Within TASK, Lu3Cu2AgO6 (C2/m) is found to have a CBM effective mass of 0.66 m_e.
SrCu (Cmcm) was studied in r2SCAN (remark: without LO-TO splitting), where its maximum zone-center phonon frequency (no LO-TO splitting) equals 166 cm-1.
Within HSE06+BSE, BeLi2SnS4 (I-4) is found to have a lowest direct exciton binding energy of 0.364 eV, a lowest optically allowed excitonic transition energy of 3.292 eV and a 589 nm refractive index with excitonic contributions included of 2.420.
Ca3Fe2PbO9 (P-3m1) (at the lattice parameters of Ba3Fe2PbO9) was studied in r2SCAN, where its calculated band gap equals 0.00 eV.
ZnTa2O6 (Imm2) was studied in r²SCAN+rVV10, where its volume equals 12.0 Å^3/atom. As measured, ZnTa2O6 (Pbcn) has a volume of 11.32 Å³/atom (diffraction).
body-centered cubic Nb (under uniaxial strain of -0.75% in the [001] direction) was studied in HSE06, where its calculated band gap equals 0.00 eV. Experiment gives unstrained Nb (Im-3m) a band gap of 0 eV (a metal, no gap).
Co2B (C2/m) was studied in PBEsol, where its volume equals 8.6 Å^3/atom. When Co2B (I4/mcm) is measured, the volume is 8.85 Å³/atom (diffraction).
Within r2SCAN, ScPd5P (P4/mmm) is found to have a crystallographic density D_x of 9.395 g/cm^3, an average nearest-neighbour interatomic distance of 2.534 Å, a unit cell dimension a of 3.950 Å, a lattice constant c of 6.887 Å and a P-site bond length averaged over the 8 nearest neighbours of 2.430 Å.
SnGe4O9 (C2) was studied in r2SCAN, where its unit cell dimension a equals 7.385 Å, its cell length b equals 11.51 Å, its lattice constant c equals 4.645 Å, its crystallographic density D_x equals 5.126 g/cm^3, its average nearest-neighbour interatomic distance equals 1.790 Å and its lattice parameter β (conventional cell) equals 114.8 °.
InZn2 (I4/mmm) was studied in HSEsol, where its calculated band gap equals 0.00 eV.
BaGaPO (P3m1) was studied in r2SCAN, where its calculated band gap equals 2.00 eV.
Within PET-OMAD-S (machine-learned potential), In3Ga (Pm-3m) (remark: without LO-TO splitting) is found to have a maximum zone-center phonon frequency (no LO-TO splitting) of 116 cm-1.
SrY2O4 (Cmcm) was studied in PET-OMAD-S+D3(BJ) (machine-learned potential), where its minimum optical phonon frequency ω_min at the Γ point (imaginary modes negative) equals 55.41 cm-1, its average lattice thermal conductivity at 300 K equals 8.343 W/(m K) and its Tr(κ_L)/3 at 300 K with zero isotopic mass variance equals 8.360 W/(m K). Experiment gives SrY2O4 (Pnma) a thermal conductivity of 7.6 W/(m K) (polycrystal, 300 K, 98.8% dense, laser flash).
rock-salt GaN (Fm-3m) (-1% biaxial strain in the (111) plane) was studied in PBEsol, where its minimum optical phonon frequency ω_min at the Γ point (imaginary modes negative) equals 260.0 cm-1.
Within r2SCAN, Ag3Si (Cmmm) is found to have a density of states N(E) averaged over approximately E_F ± 0.2 eV of 0.313 states/eV per atom, a direction-averaged Drude plasma frequency of 7.779 eV and a ⟨ρλ⟩ (orientational average) of 9.399 10⁻¹⁶ Ω m².
TaBrCl (P3m1) was studied in HSE06+D3(BJ) (remark: doubtful: the cells may be in different spin or electronic states, so their differences needn't come from the stated change; without LO-TO splitting), where its maximum zone-center phonon frequency (no LO-TO splitting) equals 296 cm-1.